First-principles data

Al₄As₃Sb (Amm2, orthorhombic) by PET-MAD-S 1.6 (machine-learned potential) -> lowest optical phonon frequency at Γ (imaginary shown as negative) 57.61 cm-1, κl,avg (300 K) 42.59 W m-1 K-1, isotopically pure lattice thermal conductivity κ_pure at 300 K, averaged over x, y and z 43.19 W m-1 K-1
Sr2Ag2AsPO8 (Amm2), -1% uniaxial strain along [010] by DD-RSH-CAM -> calculated smallest valence-to-conduction band gap at the same k-point 6.191 eV
MgSe₃Zn₂ (I4̄m2, tetragonal), -3% (001) biaxial strain by optPBE-vdW -> average volume per atom 24.3 Å³ per atom
As₂Ga₃InSb₂ (R3m, rhombohedral) by HISS (remark: doubtful) -> calculated smallest valence-to-conduction band gap at the same k-point 0.470 eV
Bi₃InO₁₂Sb₄ (P1, triclinic) by r²SCAN+D4 -> direction-averaged optical dielectric constant 4.896, long-wavelength index of refraction (isotropic average) 2.213
AgCuS₆Sc₂Sn₂ (Cm, monoclinic), +2% [100] uniaxial strain by r²SCAN -> calculated band gap Eg 1.13 eV
Mg₂Si (Fm3̄m, cubic) by PBEsol+D3(BJ) -> average volume per atom 20.3 Å³ per atom; vs experiment: volume 21.34 Å³/atom (diffraction)
Cl₆MoTl₂ (Fm3̄m, cubic) by r²SCAN -> calculated density 4.979 g cm⁻³, ⟨dNN⟩ 2.628 Å, lattice parameter a 9.855 Å, Mo-site bond length averaged over the 6 nearest neighbours 2.382 Å; vs experiment: a = 9.84 Å (K2PtCl6 type)
PtS₃Se₃Zr₂ (P3m1, trigonal) by optB88-vdW -> hole effective mass (harmonic mean over directions) 0.876 m0
antiperovskite La3InO (Pm-3m), at 1.5 GPa by HSE06 -> calculated band gap Eg 0.00 eV; vs experiment: La3InO (perovskite, Pm-3m) at ambient pressure: band gap 0 eV (a metal, no gap)
Al₃PdSi₂Y₃ (P6̄2m, hexagonal) by PET-OMat-S (machine-learned potential) (remark: without LO-TO splitting) -> highest Γ-point phonon frequency 311 cm-1
Ag₂AuS₄TiTl (P4̄2m, tetragonal) by PBEsol+DMFT -> long-time d-shell moment in the paramagnet (maximum over sites) 0.045 μ_B, largest instantaneous d-shell magnetic moment 1.501 μ_B
hexagonal-diamond Ge, +1.2% (112̄0) biaxial strain by AM05 (remark: without LO-TO splitting) -> highest Γ-point phonon frequency 282 cm-1; vs experiment: unstrained Ge (4-layer polytype, P63/mmc): highest zone-centre phonon 299 cm⁻¹ (powder, Raman)
Ca4Ta2O9 (P63/m) by PBEsol -> average volume per atom 13.7 Å³ per atom
Co2N (Pnnm) by LDA -> electronic DOS in a window of about ±0.2 eV centered on the Fermi energy 0.875 states/eV per atom
HfO2 (Pbca) by HISS -> calculated band gap Eg 6.91 eV; vs experiment: HfO2 (phase not stated): band gap 5.8 eV (approximate value)